WC gives the (110) face of Ta5W4Cu (P4/mmm) (thickness t = 9.1 Å) an E_vac − EF of 4.5 eV.
r2SCAN predicts that the (100) face of Zr2Co2Sn (Cmmm) (thickness t = 5.8 Å) has an E_vac − EF of 4.0 eV.
rVV10 gives a 2D form of TiHfTaSe6 (Cm) (2-layer slab) an E_vac − EF of 5.2 eV.
PBEsol gives the (100) face of La2AlSi (P21/m) (thickness t = 11.7 Å) an E_vac − EF of 3.5 eV.
HSE06 gives a (010) film of Mg2ZnSi (about 8 Å thick (on the ordered crystal's own axes), with Cd for the outermost Mg) an E_vac − EF of 4.5 eV.
r2SCAN predicts that the (101) surface of RuRh2Ga3 (P4/mmm) (8.5 Å film) has an E_vac − EF of 4.2 eV.
PBEsol predicts that the (110) face of Ta8Ru (I4/mmm) (thickness t = 20.7 Å) has an E_vac − EF of 4.9 eV.
r2SCAN predicts that the (100) face of BaAu2GaAl (P4/nmm) (thickness t = 6.9 Å) has an E_vac − EF of 3.3 eV.
r2SCAN gives the (110) surface of Ge2C (I41/amd) (3.7 Å film) an E_vac − EF of 4.9 eV.
r2SCAN gives a (0001)-oriented slab of Ru2IrO6 (~8 Å thick ({111} of the parent cubic lattice), outermost O replaced by S) an E_vac − EF of 5.2 eV.
r²SCAN+rVV10 predicts that the (100) face of VPd7 (I4/mmm) (thickness t = 3.9 Å) has an E_vac − EF of 4.9 eV.
HSE06 predicts that the (11-20) face of AuAg3In (R3m) (thickness t = 7.4 Å) has an E_vac − EF of 4.2 eV.
mTASK gives a (110) film of HfTi2Se (about 10 Å thick (on the ordered crystal's own axes), with Mo for the outermost Ti) an E_vac − EF of 2.8 eV.
BEEF-vdW predicts that the (110) face of Fe3PtPd2 (Pmmm) (thickness t = 8.7 Å) has an E_vac − EF of 5.0 eV.
r²SCAN+D3(BJ) predicts that the (010) face of VMo2 (Cmcm) (thickness t = 19.5 Å) has an E_vac − EF of 4.6 eV.
HSE06+D3(BJ) predicts that a sheet of MoTe2 (P21/m) (2 layers) has an E_vac − EF of 4.7 eV. Experimentally, MoTe2 (1T' (monoclinic), P21/m) has a work function of 4.5 eV (film, UPS).
optB88-vdW predicts that a 2D form of WSTe (P63mc) (2-layer slab) (remark: doubtful) has an E_vac − EF of 3.2 eV.
HISS predicts that the (10-10) face of V2ZnN (P63/mmc) (thickness t = 5.0 Å) has an E_vac − EF of 4.0 eV.
LDA gives the (100) face of YNiSiN (P4/nmm) (thickness t = 9.0 Å) an E_vac − EF of 3.8 eV.
BEEF-vdW gives the (110) face of Ti2VIr3 (P4/mmm) (thickness t = 8.0 Å) an E_vac − EF of 4.5 eV.
r2SCAN predicts that a (001)-oriented slab of Ti4CSb2 (around 14 Å in thickness, indices relative to the ordered structure's axes, outermost Ti exchanged for Sc) has an E_vac − EF of 3.2 eV.
r²SCAN+rVV10 predicts that the (100) surface of BaScSn (P4/nmm) (12.4 Å film) has an E_vac − EF of 3.0 eV.
r²SCAN+rVV10 predicts that the (100) surface of SrRhPdP2 (I-4m2) (4.1 Å film) has an E_vac − EF of 3.5 eV.
PBEsol gives the (10-10) surface of MgPt2Ga (P63/mmc) (11.0 Å film) an E_vac − EF of 4.5 eV.
HSE06 gives a 2D form of Zr2TiMoSe8 (C2/m) (2-layer slab) an E_vac − EF of 5.4 eV.
HSE06 gives the (11-20) face of Sc3Zr (P-6m2) (thickness t = 8.1 Å) an E_vac − EF of 3.2 eV.
LDA gives a neutral tellurium-on-gallium antisite defect in a sheet of ordered In0.5Ga0.5Te (36 atoms per supercell) (remark: doubtful) an E_vac − EF of 4.6 eV.
HSE06 gives the (100) face of RhPd3 (I4/mmm) (thickness t = 7.7 Å) (remark: doubtful) an E_vac − EF of 5.0 eV.
r2SCAN gives the (101) surface of Ir3Co4 (I4/mmm) (7.9 Å film) an E_vac − EF of 4.5 eV.
SCAN+rVV10 gives the (10-10) face of La3BiSe2 (P-3m1) (thickness t = 3.8 Å) (remark: doubtful) an E_vac − EF of 4.0 eV.
HSEsol gives the (100) face of Zr4N3 (I4/mmm) (thickness t = 6.8 Å) an E_vac − EF of 2.5 eV.
HSE06 gives the (010) face of Y6Sb5Se (C2/m) (thickness t = 6.4 Å) an E_vac − EF of 3.9 eV.